We ran MACE-MPA-0 (machine-learned potential) on Zr3Hf2O10 (C2/m) and found that its bulk modulus is 237 GPa.
We ran PBE on trigonal YGa2N3 (P-3m1, No. 164) and found that its bulk modulus is 176 GPa.
We ran PET-OMat-S+D3(BJ) (machine-learned potential) on monoclinic In2Sb2S3Te3 (Cm, No. 8) and found that its bulk modulus is 36 GPa.
When tetragonal KLi2CuO2 (I4mm, No. 107) is calculated with MACE-MPA-0 (machine-learned potential), the bulk modulus is 46 GPa.
We ran PBEsol on rhombohedral ordered Cd0.5Hg0.5Se (R3m, No. 160) and found that its bulk modulus is 52 GPa.
When 3C-SiC (F-43m, No. 216) is calculated with PBE, the bulk modulus is 212 GPa. In the lab, SiC (F-43m) shows a bulk modulus of 225 GPa (zinc blende (3C, beta), quoted earlier experiment).
We ran SevenNet-l3i5 (machine-learned potential) on monoclinic TiCoGeSi3 (C2, No. 5) and found that its bulk modulus is 144 GPa.
When TaRu3 (Pm-3m) is calculated with PBE, the bulk modulus is 279 GPa.